Task: estimate the r2SCAN+rVV10 result for monoclinic GdMoO4Cl (C2/m, No. 12) (remark: the magnetic order is undecided).
Answer: largest atom-resolved magnetic moment 6.87 μB, magnetization 0.00 T and lowest energy among non-FM spin configurations, referenced to FM 0.0 meV per magnetic atom

Task: estimate the r2SCAN+U result for orthorhombic BiNiO3 (Pnma, No. 62).
Answer: largest atom-resolved magnetic moment 1.63 μB, magnetization 0.00 T, magnitude of the spin polarisation P at the Fermi energy 0.0 % and lowest energy among non-FM spin configurations, referenced to FM -72 meV per magnetic atom
Experimentally, BiNiO3 (P-1) has an ordered moment of 1.76 μB (for Ni, 5 K, neutron powder diffraction).

Task: estimate the r²SCAN result for rhombohedral CoMnS2 (R3m, No. 160).
Answer: largest atom-resolved magnetic moment 4.03 μB and magnetization 0.00 T

Task: estimate the r2SCAN+rVV10 result for olivine Fe2SiSe4.
Answer: largest atom-resolved magnetic moment 3.39 μB, magnetization 0.00 T and lowest energy among non-FM spin configurations, referenced to FM -92 meV per magnetic atom
As measured, Fe2SiSe4 (Pnma) has an ordered moment of 4.04 μB (olivine-type orthorhombic, for Fe, 80 K, powder neutron diffraction).